{"compound": "Cr4Na3O12", "space_group": "R3, No. 146", "method": "r2SCAN meta-GGA", "largest atomic moment [μB]": 2.28, "magnetisation [T]": 0.00, "lead of parallel spins over the best other order [meV per magnetic atom]": -3}
{"compound": "UAsTe", "space_group": "I4/mmm, No. 139", "method": "r2SCAN meta-GGA", "remark": "the magnetic order is undecided", "largest atomic moment [μB]": 2.34, "magnetisation [T]": 0.36, "size of the spin polarisation at Fermi level [%]": 76, "lead of parallel spins over the best other order [meV per magnetic atom]": 3, "measured": "ordered moment 1.59 μB (for U, 4.2 K, neutron powder diffraction), saturation moment per atom 0.43 μB (magnetization)"}